Calculations on CO₂ (space group Pnma) (pressurized to 0.5 GPa) with r²SCAN yield a hole effective mass mh* harmonically averaged over directions of 3.943 m₀.
Calculations on ordered Hf₀.₈Zr₀.₂S₂ (space group C2/m) (strained +3% in shear between [010] and [001]) with LDA yield a hole effective mass mh* harmonically averaged over directions of 0.738 m₀.
With r²SCAN, we obtain for V₃B₂ (space group P4/mbm) (+1.6% biaxial strain parallel to (001), zero out-of-plane strain) a N(E) within ~0.2 eV of EF of 0.379 states/eV per atom, a ΔE vs. the undeformed cell of 10.26 meV per atom and a mean in-plane stress σ∥ (positive = tensile) of 10.16 GPa.
Calculations on V₂ReS₆ (space group Cm) (under uniaxial strain of +1.5% in the [010] direction) with r2SCAN+D3(BJ) yield a N(E) within ~0.2 eV of EF of 0.407 states/eV per atom, a ΔE vs. the undeformed cell of 2.306 meV per atom and a uniaxial normal stress (compression negative) of 2.923 GPa.
Calculations on a 2D form of ScGeBiTe₄ (ε_biax = +0.5% in plane) with HSE06 (remark: doubtful) yield an IP of 6.21 eV.
With HSE06, we obtain for PbGe₅Se₈ (space group C2/m) (keeping the Sn₅PbSe₈ lattice) a N(E) within ~0.4 eV of EF of 0.345 states/eV per atom.
With LDA, we obtain for MgNi₂Cl₆ (space group C2/m) a magnetic moment per atom of 0.44 μB per atom.
With N12, we obtain for KTlO (space group C2/m) (under uniaxial strain of +0.8% in the [100] direction) a volume of 23.9 Å^3/atom. In the lab, unstrained KTlO (C2/m) shows a volume of 23.41 Å³/atom (diffraction).
With mBEEF, we obtain for HfMoSi₂C₄ (space group P3m1) a volume of 12.2 Å^3/atom.
Calculations on AuCuFe₂O₄ (space group P6̄m2) (+1.2% biaxial strain parallel to (0001)) with r²SCAN yield a lattice parameter a of 3.068 Å, a c of 11.85 Å, a ρ_calc of 7.502 g/cm3, a mean nearest-neighbor separation of 1.963 Å, a distance from gold to the closest atom in its first coordination shell of 2.052 Å and a distance from gold to the furthest atom in its first coordination sphere of 2.052 Å.
Calculations on B₇NSb₆ (space group I4̄m2) with r²SCAN yield a ρ_calc of 5.954 g/cm3, a mean nearest-neighbor separation of 2.184 Å, a lattice parameter a of 3.603 Å, a c of 35.23 Å and a Sb-site bond length averaged over the 4 nearest neighbours of 2.239 Å.
With LDA, we obtain for SnCd2S2Se (space group I4mm) (+1.5% biaxial strain in the (110) plane) a computed VBM–CBM gap of 0.00 eV.